Task: estimate the MEAM (force field) result for fcc Co (-0.5% equibiaxial strain in (110)).
Answer: cell volume per atom 11.0 Å^3/atom
Measurements on unstrained Co (Fm-3m) find a volume of 11.13 Å³/atom (291 K, diffraction).

Task: estimate the SevenNet-l3i5 (machine-learned potential) result for MgHgSe$_{10}$ (C2/m, monoclinic).
Answer: cell volume per atom 27.6 Å^3/atom

Task: estimate the PET-OMat-S (machine-learned potential) result for TiSiO$_{4}$ (Cmmm, orthorhombic) (-0.5% equibiaxial strain in (001)).
Answer: cell volume per atom 9.3 Å^3/atom

Q: What does LDA give for Ge3C (R3m) (at 4 GPa)?
A: The cell volume per atom is 15.7 Å^3/atom.

Q: What does PBE give for Ga3Al2PAs4 (R3m) (-2% uniaxial strain along [0001])?
A: The cell volume per atom is 22.8 Å^3/atom.

Task: estimate the GFN1-xTB (tight binding) result for NbWSe$_{4}$ (Cm, monoclinic).
Answer: cell volume per atom 17.9 Å^3/atom

Q: What does PW91 give for wurtzite AlAs?
A: The cell volume per atom is 23.5 Å^3/atom.
Experiment gives AlAs (F-43m) a volume of 22.67 Å³/atom (diffraction).

Q: What does PBE give for CdZnSeTe (P3m1, trigonal)?
A: The cell volume per atom is 29.7 Å^3/atom.

Q: What does PET-MAD-S 1.6+D3(BJ) (machine-learned potential) give for GeSnS3Se (P3m1) (-4.5% biaxial strain in the (0001) plane)?
A: The cell volume per atom is 20.7 Å^3/atom.

Q: What does PBEsol give for TiTaGe$_{2}$Si$_{2}$ (F222, orthorhombic) (-1.5% uniaxial deformation along [100])?
A: The cell volume per atom is 14.7 Å^3/atom.

Q: What does r2SCAN+D3(BJ) give for Rb (Im-3m)?
A: The cell volume per atom is 92.3 Å^3/atom.
Experiment gives Rb (Im-3m) a volume of 88.56 Å³/atom (90 K, diffraction).

Q: What does PBE give for cubic Hf$_{3}$N$_{4}$ (+2% equibiaxial strain in (111))?
A: The cell volume per atom is 11.1 Å^3/atom.
Experimentally, unstrained Hf3N4 (I-43d) has a volume of 10.75 Å³/atom (diffraction).

Task: estimate the RPBE result for KMo$_{2}$AgC$_{2}$ (P$\bar{6}$m2, hexagonal) (-1.5% uniaxial deformation along [0001]).
Answer: cell volume per atom 16.1 Å^3/atom

Task: estimate the r2SCAN result for rocksalt RbI.
Answer: cell volume per atom 50.7 Å^3/atom
Measurements on it find a volume of 49.21 Å³/atom (diffraction).

Task: estimate the GFN1-xTB (tight binding) result for Ga$_{6}$Al$_{2}$NP$_{7}$ (Pm, monoclinic) (-1.6% equibiaxial strain in (100)).
Answer: cell volume per atom 20.5 Å^3/atom

Task: estimate the PET-OMat-S (machine-learned potential) result for WN (P6$_{3}$mc, hexagonal) (-2.4% equibiaxial strain in (10$\bar{1}$0)).
Answer: cell volume per atom 11.8 Å^3/atom
Measurements on unstrained WN (P-6m2) find a volume of 10.23 Å³/atom (diffraction).

Task: estimate the PET-OMAD-S (machine-learned potential) result for In$_{3}$AlN$_{4}$ (Pm, monoclinic).
Answer: cell volume per atom 14.1 Å^3/atom

Task: estimate the PBE result for Os (P63/mmc).
Answer: cell volume per atom 14.3 Å^3/atom
In experiments on Os (P63/mmc), the volume is 13.99 Å³/atom (diffraction).

Task: estimate the PBEsol result for InGaAl2O6 (R3) (+2.4% uniaxial strain along [0001]).
Answer: cell volume per atom 9.9 Å^3/atom

Task: estimate the PET-OMAD-S (machine-learned potential) result for In$_{2}$AlNSb$_{2}$ (Imm2, orthorhombic).
Answer: cell volume per atom 24.6 Å^3/atom

Task: estimate the PBEsol result for MgCdS$_{2}$ (R3m, rhombohedral) (-3% equibiaxial strain in (10$\bar{1}$0)).
Answer: cell volume per atom 23.0 Å^3/atom

Q: What does PBE+D3(BJ) give for Hf$_{3}$VS$_{8}$ (P2/m, monoclinic) (+1% uniaxial deformation along [010])?
A: The cell volume per atom is 20.5 Å^3/atom.

Task: estimate the PBE result for InGa$_{2}$Al$_{3}$Sb$_{6}$ (P31m, trigonal).
Answer: cell volume per atom 30.9 Å^3/atom

Q: What does PBEsol give for Li$_{2}$TiSiO$_{5}$ (P4/nmm, tetragonal)?
A: The cell volume per atom is 10.1 Å^3/atom.